Within SevenNet-0 (machine-learned potential), FeCr2S4 (C2/m) (-2.4% biaxial strain in the (001) plane) (remark: without LO-TO splitting) is found to have a highest zone-center phonon frequency of 443 cm⁻¹. As measured, unstrained FeCr2S4 (cubic spinel, Fd-3m) has a highest zone-centre phonon of 380 cm⁻¹ (single crystal, FIR reflectivity).
Within DFT-PBEsol, Ga5N3As2 (R3m) (on the lattice of Ga5N3P2) (remark: without LO-TO splitting) is found to have a highest zone-center phonon frequency of 658 cm⁻¹.
ordered Sn0.5Ge0.5S2 (No. 65) was studied in DFT (LDA) (remark: without LO-TO splitting), where its highest zone-center phonon frequency equals 370 cm⁻¹.
Within PET-MAD-S 1.6 (machine-learned potential), Cd3Sb2 (No. 164) (remark: without LO-TO splitting) is found to have a highest zone-center phonon frequency of 123 cm⁻¹.
ordered AlP0.8As0.2 (No. 119) (-3.6% strain applied along the [100] axis) was studied in DFT-PBEsol (remark: without LO-TO splitting), where its highest zone-center phonon frequency equals 481 cm⁻¹.
Within DFT-r2SCAN, VTa2N3 (No. 190) (remark: without LO-TO splitting) is found to have a highest zone-center phonon frequency of 755 cm⁻¹.
Within MACE-MPA-0 (machine-learned potential), IrCoZr2La (No. 63) (remark: without LO-TO splitting) is found to have a highest zone-center phonon frequency of 205 cm⁻¹.
Within DFT-PBEsol, Ag3CuSi2Se6 (No. 1) (at 0.5 gigapascals) (remark: without LO-TO splitting) is found to have a highest zone-center phonon frequency of 444 cm⁻¹.
Zn3CdSe3Te (No. 160) was studied in DFT-r2SCAN (remark: without LO-TO splitting), where its highest zone-center phonon frequency equals 234 cm⁻¹.
Within DFT-r2SCAN, B3NP2 (Imm2) (+1.2% uniaxial strain along [001]) (remark: without LO-TO splitting) is found to have a highest zone-center phonon frequency of 950 cm⁻¹.
PtN2 (Pa-3) (-1.5% uniaxial strain along [001]) was studied in DFT-r2SCAN (remark: without LO-TO splitting), where its highest zone-center phonon frequency equals 917 cm⁻¹. Experimentally, unstrained PtN2 (Pa-3) has a highest zone-centre phonon of 891 cm⁻¹ (Raman).
Pd2Si3 (No. 194) was studied in PET-OMat-S (machine-learned potential) (remark: without LO-TO splitting), where its highest zone-center phonon frequency equals 323 cm⁻¹.